First-principles data

## tetragonal CaPdF4 (I4/mcm)
DFT-HSE06 results
HSE06 band gap: 3.43 eV

## enargite (Cu3AsS4)
DFT-HSE06 results
HSE06 band gap: 0.95 eV
measured: band gap 1.24 eV